Calculated properties

Calculations on fluorite ceria (uniaxially strained by +2% along [110]) with PBE (remark: without LO-TO splitting) yield a highest phonon wavenumber at q = 0 (without LO–TO splitting) of 422 cm^-1. Experiment gives unstrained CeO2 (fluorite, Fm-3m) a highest zone-centre phonon of 465 cm⁻¹. Calculations on Cr₃MnSi₄ (space group #146) ((0001)-plane biaxial strain: +1.6%, cell clamped out of plane) with LDA yield an electronic DOS in a window of about ±0.2 eV centered on the Fermi energy of 1.105 states/eV per atom, a degree of spin polarisation around E_F of 6.27 %, a strain energy of 8.944 meV per atom and a mean in-plane stress (negative in compression) of 8.095 GPa.